When Pt3Ti2Se10 (#164) (under biaxial strain of -2.4% in the (0001) plane) is calculated with PBE+D3(BJ), the density of electronic states g(E) within roughly 0.4 eV on either side of the Fermi level is 0.298 states/eV per atom, the E_strain is 11.51 meV/atom and the average in-plane stress (tensile positive) is -3.640 GPa.
When Si2N2O (Cmc21) (+2.4% biaxial strain in the (010) plane) is calculated with PBEsol, the largest Si–ligand distance in the first coordination shell is 1.748 Å and the out-of-plane strain normal to (010) is -1.203 %.
When W3Ta2 (#69) (+1% strain applied along the [100] axis) is calculated with PET-OMat-S (machine-learned potential), the cell volume per atom is 17.0 Å³ per atom.
We ran PBEsol on Pr2CN2O2 (#164) and found that its density of electronic states g(E) within roughly 0.2 eV on either side of the Fermi level is 1.701 states/eV per atom, its electron spin polarization in an energy window around EF is 100 % and its max. atomic spin moment ms is 1.873 μ_B.
We ran PBE on defect chalcopyrite ZnGa2Se4 (I-4) (+2% biaxial strain in the (001) plane) (remark: without LO-TO splitting) and found that its highest phonon wavenumber at q = 0 (without LO–TO splitting) is 235 cm^-1. Measurements on unstrained ZnGa2Se4 (I-4) find a highest zone-centre phonon of 259 cm⁻¹ (room-temperature Raman).
We ran rev-vdW-DF2 on B1 NaF and found that its theoretical E_gap is 6.11 eV. Measurements on NaF (Fm-3m) find a band gap of 11.6 eV (NaCl structure).
We ran r2SCAN on NbFeSr2O6 (#123) (remark: doubtful: it includes the strain energy of another functional's geometry) and found that its heat of formation is -2.87 eV atom⁻¹.
We ran GFN1-xTB (tight binding) on SnSi5C6 (#156) and found that its B0 is 201 GPa.
When tetragonal AgI is calculated with GFN1-xTB (tight binding) (remark: doubtful: it relaxed to a cell whose proportions differ from the given one's by over 8%), the cell volume per atom is 31.4 Å³ per atom. In the lab, AgI (P6mm) shows a volume of 34.45 Å³/atom (diffraction).
When Al4SnMgO8 (#12) is calculated with PBEsol, the a-axis lattice constant is 10.08 Å, the cell length b is 5.989 Å, the lattice parameter c is 5.859 Å, the theoretical density is 4.261 g/cm3, the mean nearest-neighbor separation is 1.894 Å and the β (conventional cell) is 123.4 °.
When SnSiO4 (P21/c) is calculated with HSE06@PBE, the theoretical E_gap is 4.07 eV.
When Cr2WTaP4 (#38) (at 9 gigapascals) is calculated with rev-vdW-DF2, the cell volume per atom is 13.2 Å³ per atom.